## YAlO3 (yttrium orthoaluminate) [Pnma]
LDA results
atomic volume: 9.8 A^3/atom
measured: YAlO3 (P63/mmc): volume = 12.34 Å³/atom (diffraction)

## Al2ZnCu3 [P4/mmm]
r²SCAN results
calculated energy gap: 0.00 eV

## Pd2AgZn [Fm-3m], at 12 GPa
BEEF-vdW results
remark: without LO-TO splitting
highest-frequency Γ mode without LO–TO splitting: 214 cm^-1

## Sn3AgEu [I4mm]
HISS results
net magnetization: 1.41 μ_B/atom